Within r2SCAN+D3(BJ), PdNb2S4Se2 [C2/m] (-1% uniaxial strain along [010]) is found to have a cell parameter a of 12.17 Å, a unit-cell parameter b of 3.268 Å, a c lattice constant of 9.966 Å, a mass density of 5.339 g/cc, a ⟨d_NN⟩ of 2.424 Å and a min. Nb–1NN distance of 2.470 Å.
α-cristobalite germanium dioxide (+1% equibiaxial strain in (110)) was studied in r2SCAN, where its cell parameter a equals 4.994 Å, its c lattice constant equals 7.185 Å, its mass density equals 3.879 g/cc, its ⟨d_NN⟩ equals 1.745 Å, its min. Ge–1NN distance equals 1.745 Å and its longest Ge bond length in the first coordination shell equals 1.746 Å. In experiments on unstrained GeO2 (phase not stated), the density is 4.228 g/cm³ (298 K). In experiments on unstrained GeO2 (α-cristobalite type, P41212), a = 4.99, c = 7.06 Å.
ZrTe2 (zirconium ditelluride) [R-3m, No. 166] (under 3 GPa pressure) was studied in r2SCAN+D3(BJ), where its cell parameter a equals 3.891 Å, its c lattice constant equals 20.03 Å, its mass density equals 6.569 g/cc, its ⟨d_NN⟩ equals 2.874 Å, its min. Zr–1NN distance equals 2.874 Å and its longest Zr bond length in the first coordination shell equals 2.874 Å. Experiment gives ZrTe2 (P-3m1) at ambient pressure a density of 6.38 g/cm³.
Within r2SCAN, Rb2H2Te [C2/c, No. 15] is found to have a cell parameter a of 10.61 Å, a unit-cell parameter b of 6.006 Å, a c lattice constant of 10.46 Å, a mass density of 3.201 g/cc, a ⟨d_NN⟩ of 2.426 Å and a conventional unit-cell parameter β of 110.7 deg.
Within r2SCAN, 2H-copper aluminum oxide (-4.5% strain applied along the [1-100] axis) is found to have a cell parameter a of 2.756 Å, a c lattice constant of 11.37 Å, a mass density of 5.290 g/cc, a ⟨d_NN⟩ of 1.856 Å, a min. Al–1NN distance of 1.853 Å and a longest Al bond length in the first coordination shell of 1.903 Å. In the lab, unstrained CuAlO2 (P63/mmc) shows a = 2.858, c = 11.293 Å (diffraction). In the lab, unstrained CuAlO2 (delafossite, R-3m) shows a density of 5.06 g/cm³.
Within r2SCAN, MoN2 [P63/mmc] is found to have a cell parameter a of 2.915 Å, a c lattice constant of 7.725 Å, a mass density of 7.240 g/cc, a ⟨d_NN⟩ of 1.618 Å, a min. N–1NN distance of 1.381 Å and a longest N bond length in the first coordination shell of 1.381 Å.
Within r2SCAN, Au2Cu2SnSb [I4mm, No. 107] (-1% equibiaxial strain in (001)) is found to have a cell parameter a of 4.168 Å, a c lattice constant of 12.66 Å, a mass density of 11.49 g/cc, a ⟨d_NN⟩ of 2.696 Å, a min. Sb–1NN distance of 2.808 Å and a longest Sb bond length in the first coordination shell of 2.955 Å.
ordered Mg0.5Hg0.5SnAs2 [I-4, No. 82] was studied in r2SCAN, where its cell parameter a equals 6.120 Å, its c lattice constant equals 11.98 Å, its mass density equals 5.639 g/cc, its ⟨d_NN⟩ equals 2.624 Å and its average distance between As and its 4 nearest neighbours equals 2.632 Å.
Within r2SCAN, cubic spinel zinc gallate is found to have a cell parameter a of 8.348 Å, a mass density of 6.138 g/cc, a ⟨d_NN⟩ of 1.980 Å, a min. Ga–1NN distance of 1.995 Å and a longest Ga bond length in the first coordination shell of 1.995 Å. Measurements on it find a = 8.333 Å (powder, X-ray diffraction) and a density of 6.1544 g/cm³.
AgGaTe2 (silver gallium telluride) [I-42d, No. 122] (-1.5% equibiaxial strain in (110)) was studied in HSE06, where its cell parameter a equals 6.373 Å, its c lattice constant equals 11.96 Å, its mass density equals 5.919 g/cc, its ⟨d_NN⟩ equals 2.661 Å, its min. Te–1NN distance equals 2.623 Å and its longest Te bond length in the first coordination shell equals 2.793 Å. When unstrained AgGaTe2 (chalcopyrite, I-42d) is measured, a = 6.283, c = 11.94 Å and the density is 6.05 g/cm³ (X-ray).
Within r2SCAN, ordered Mg0.5Zn0.5Sc [Cmmm, No. 65] is found to have a cell parameter a of 4.758 Å, a unit-cell parameter b of 4.763 Å, a c lattice constant of 7.396 Å, a mass density of 3.558 g/cc, a ⟨d_NN⟩ of 2.948 Å and an average distance between Mg and its 14 nearest neighbours of 3.297 Å.
Within r2SCAN, PtNi3O6 [R3, No. 146] is found to have a cell parameter a of 4.992 Å, a c lattice constant of 13.48 Å, a mass density of 7.998 g/cc, a ⟨d_NN⟩ of 1.929 Å, a min. O–1NN distance of 1.909 Å and a longest O bond length in the first coordination shell of 2.150 Å.
TiPd2 [I4/mmm, No. 139] (-3% strain applied along the [001] axis) was studied in r2SCAN, where its cell parameter a equals 3.283 Å, its c lattice constant equals 8.408 Å, its mass density equals 9.553 g/cc, its ⟨d_NN⟩ equals 2.681 Å, its min. Pd–1NN distance equals 2.681 Å and its longest Pd bond length in the first coordination shell equals 3.283 Å. Experimentally, unstrained TiPd2 (MoSi2 type, I4/mmm) has a = 3.24, c = 8.48 Å.
Within r2SCAN, B2NP [Pmn2_1, No. 31] (under 9 GPa pressure) is found to have a cell parameter a of 2.841 Å, a unit-cell parameter b of 5.013 Å, a c lattice constant of 4.683 Å, a mass density of 3.317 g/cc, a ⟨d_NN⟩ of 1.663 Å and a min. N–1NN distance of 1.567 Å.
Within r2SCAN, Ti4FeZn [P4/mmm, No. 123] is found to have a cell parameter a of 2.966 Å, a c lattice constant of 10.27 Å, a mass density of 5.749 g/cc, a ⟨d_NN⟩ of 2.660 Å and an average distance between Zn and its 12 nearest neighbours of 2.831 Å.
YScO3 (yttrium scandate) [R3c, No. 161] was studied in r2SCAN, where its cell parameter a equals 5.563 Å, its c lattice constant equals 14.37 Å, its mass density equals 4.706 g/cc and its ⟨d_NN⟩ equals 2.099 Å. When YScO3 (perovskite, Pnma) is measured, the density is 4.931 g/cm³ (from unit-cell volume).
Y6BiO12 [R-3, No. 148] (-0.8% strain applied along the [0001] axis) was studied in r2SCAN, where its cell parameter a equals 9.931 Å, its c lattice constant equals 9.267 Å, its mass density equals 5.881 g/cc, its ⟨d_NN⟩ equals 2.176 Å, its min. Bi–1NN distance equals 2.103 Å and its longest Bi bond length in the first coordination shell equals 2.103 Å.
Within r2SCAN, FrPdO2 [Cmcm, No. 63] is found to have a cell parameter a of 5.445 Å, a unit-cell parameter b of 12.54 Å, a c lattice constant of 5.921 Å, a mass density of 5.936 g/cc and a ⟨d_NN⟩ of 2.233 Å.
Within r2SCAN, ordered BaHf0.5Zr0.5O3 [Fm-3m, No. 225] is found to have a cell parameter a of 8.370 Å, a mass density of 7.255 g/cc, a ⟨d_NN⟩ of 2.258 Å, a min. Zr–1NN distance of 2.105 Å and a longest Zr bond length in the first coordination shell of 2.105 Å.
ZnSnP2 (zinc tin phosphide) [P-4m2, No. 115] (+1% equibiaxial strain in (001)) was studied in r2SCAN, where its cell parameter a equals 4.042 Å, its c lattice constant equals 5.576 Å, its mass density equals 4.484 g/cc, its ⟨d_NN⟩ equals 2.420 Å, its min. P–1NN distance equals 2.383 Å and its longest P bond length in the first coordination shell equals 2.532 Å. In the lab, unstrained ZnSnP2 (chalcopyrite, I-42d) shows a density of 4.527 g/cm³ (X-ray).
Within r2SCAN, Ag2Rh5 [I4/mmm, No. 139] is found to have a cell parameter a of 2.720 Å, a c lattice constant of 27.78 Å, a mass density of 11.80 g/cc, a ⟨d_NN⟩ of 2.671 Å, a min. Ag–1NN distance of 2.720 Å and a longest Ag bond length in the first coordination shell of 2.936 Å.
BaAg2Sn2 [Fmmm, No. 69] was studied in r2SCAN, where its cell parameter a equals 6.857 Å, its unit-cell parameter b equals 6.870 Å, its c lattice constant equals 11.48 Å, its mass density equals 7.252 g/cc, its ⟨d_NN⟩ equals 2.996 Å and its average distance between Ba and its 16 nearest neighbours equals 3.741 Å. Experiment gives BaAg2Sn2 (ThCr2Si2 type, I4/mmm) a density of 7.47 g/cm³ (X-ray density, X-ray diffraction).
Within r2SCAN, Ag2CdGeSe3Te [Cm, No. 8] (-0.8% equibiaxial strain in (010)) is found to have a cell parameter a of 8.506 Å, a unit-cell parameter b of 8.487 Å, a c lattice constant of 7.388 Å, a mass density of 5.765 g/cc, a ⟨d_NN⟩ of 2.508 Å and a min. Te–1NN distance of 2.593 Å.
ordered Mg0.2Zn0.8Se0.6Te0.4 [R3m, No. 160] (+2% equibiaxial strain in (0001)) was studied in HSE06, where its cell parameter a equals 4.271 Å, its c lattice constant equals 51.21 Å, its mass density equals 4.791 g/cc, its ⟨d_NN⟩ equals 2.538 Å, its min. Te–1NN distance equals 2.643 Å and its longest Te bond length in the first coordination shell equals 2.790 Å.